DFT results

Within r²SCAN, the lithium silver fluoride LiAgF₆ [No. 148] is found to have a magnetic moment of 0.00 Bohr magnetons per atom.
TlCu2GaSe4 [I-4] was studied in HSE06 with spin-orbit coupling, where its HSE06 direct–fundamental gap difference including SOC equals 0.00 eV and its decrease in the HSE06 bandgap on including SOC equals 0.08 eV.
the yttrium molybdenum oxide YMoO₄ [No. 2] was studied in r²SCANh, where its magnetic moment equals 0.00 Bohr magnetons per atom.
Within r²SCAN, 1T-NbS₂ [No. 164] is found to have a magnetic moment of 0.00 Bohr magnetons per atom.
Within r²SCAN, the barium copper iron oxide BaCuFeO₃ [No. 15] is found to have a cell volume per atom of 15.0 A^3/atom.
Within r²SCANh, Cd3BeS4 [Pm] is found to have a calculated band gap of 2.61 eV.
Within the filling of voids (a learned potential's choice of filling), ZnNi2Co2O8 [Imm2] (element: Li) is found to have a moles of Li atoms taken up per mole of host formula units of 1.
the rubidium chromium fluoride RbCrF₃ [No. 152] was studied in r²SCAN+U, where its cell volume per atom equals 15.2 A^3/atom.
Within PBEsol, the lithium actinium tantalum oxide LiAc₂TaO₆ [No. 14] is found to have an E_f of -3.18 eV/atom.
the nickel oxide Ni₅O₈ [No. 15] was studied in r²SCAN+U, where its mass per unit volume equals 5.33 g/cc, its E_hull (compound itself excluded from the hull) equals 92 meV per atom and its total density of states (TDOS) at EF equals 0.20 per eV per atom.
HNiO₂ [No. 15] was studied in r²SCAN+U, where its magnetic moment equals 0.00 Bohr magnetons per atom.
the magnesium cobalt oxide Mg₄CoO₅ [No. 87] was studied in r²SCAN, where its E_f equals -2.59 eV/atom.
Within r²SCAN+rVV10, VMoSeS3 [P3m1] (remark: the magnetic order is undecided) is found to have a magnetic moment of 0.17 Bohr magnetons per atom.
Within r²SCAN, Ca2ThMn4Si4 [I4mm] is found to have a mass per unit volume of 5.07 g/cc, an E_hull (compound itself excluded from the hull) of 79 meV per atom, a cohesion energy of 4.29 eV/atom and a total density of states (TDOS) at EF of 0.40 per eV per atom.
Within GW (G0W0@HSE06), the strontium mercury oxide SrHgO₂ [No. 166] (start: HSE06) is found to have a calculated band gap of 4.99 eV.
As measured, MnBi (P63/mmc) has a volume of 24.50 Å³/atom (diffraction). Within r²SCAN, low-temperature phase MnBi [P63/mmc] is found to have a cell volume per atom of 24.3 A^3/atom.